compound, space group, case, theory, remark, result, measured
rutile GeO2, P42/mnm, -, r²SCAN, -, calculated band gap 2.28 eV, band gap = 4.68 eV (rutile)
AlB3N4, No. 215, -, r²SCAN, -, hole eff. mass (directional harmonic avg.) 0.638 m₀, -
Ni3Y2S2, No. 166, -, GGA-PBEsol, -, calculated band gap 0.00 eV, -
K, Fm-3m, -, r²SCAN, -, density of electronic states g(E) within roughly 0.2 eV on either side of the Fermi level 0.730 states/eV per atom; mean Fermi speed 8.620 10⁵ m/s; Drude plasma energy ħω_p averaged over directions 4.239 eV; orientation-averaged ρλ product 22.99 10⁻¹⁶ Ω m², K (Im-3m): plasma energy = 3.9 eV
TiWAlC, P-6m2, on the lattice of HfWAlC, GGA-PBEsol, -, resistivity ρ at 300 K 55.0 μΩ·cm, -
RbNa3Br4, Pm-3m, -, GGA-PBEsol, -, εs 12.7, -
rutile stannic oxide, -, -0.5% [001] uniaxial strain, rigid-ion Morse (force field), -, volume 11.9 Å³ per atom, unstrained SnO2 (P42/mnm): volume = 11.92 Å³/atom (diffraction)
ZrIr3, No. 221, cell parameters taken from TiIr3, vdW-DF2, -, B0 318 GPa, -
GaBP2, No. 115, -, GGA-PBE, -, hole eff. mass (directional harmonic avg.) 0.243 m₀, -
HfZrCAs, P3m1, -, SevenNet-l3i5 (machine-learned potential), doubtful: it relaxed to a cell whose proportions differ from the given one's by over 8%, heat of formation -0.93 eV per atom, -
Ga2AlAs3, No. 119, +1.5% [100] uniaxial strain, GGA-PBEsol, -, calculated band gap 0.71 eV, -
ScCu2Si2, No. 139, -, GGA-PBEsol, without LO-TO splitting, highest-frequency Γ mode without LO–TO splitting 521 cm^-1, -
ZrVC2, No. 166, -, r²SCAN, -, resistivity ρ at 300 K 59.7 μΩ·cm, -
TaMo3, No. 123, -, GGA-PBEsol, -, heat of formation -0.13 eV per atom, -
rhombohedral antimony, -, -, GGA-PBEsol, -, arithmetic mean of the Voigt and Reuss shear moduli 28.62 GPa; aggregate Young's modulus Y (VRH) 70.72 GPa; second-order elastic constant C11 99.78 GPa; second-order elastic constant C12 28.55 GPa; second-order elastic constant C13 27.90 GPa; second-order elastic constant C33 52.27 GPa, "shear modulus = 20.6 GPa, Young's modulus = 77.9 GPa (as-cast), C11 = 101.3 GPa (single crystal, 295 K), C12 = 34.5 GPa (single crystal, 295 K), C13 = 27 GPa (trigonal, single crystal, 298 K), C33 = 44.5 GPa (single crystal, 298 K)"
anatase hafnium dioxide, No. 141, -, PET-OMAD-S (machine-learned potential), without LO-TO splitting, highest-frequency Γ mode without LO–TO splitting 639 cm^-1, HfO2 (P21/c): highest zone-centre phonon = 773 cm⁻¹ (Raman scattering)